DFT results

Compound & Symmetry & observed & Method & Mean atomic volume [Å3/atom] \\
\hline
zinc(II) oxide & F-43m & ZnO (P63mc): volume 11.80 Å³/atom (diffraction) & DFT (PBE) & 12 \\
CaMgTe2 & P3m1 & - & DFT (PBEsol) & 38 \\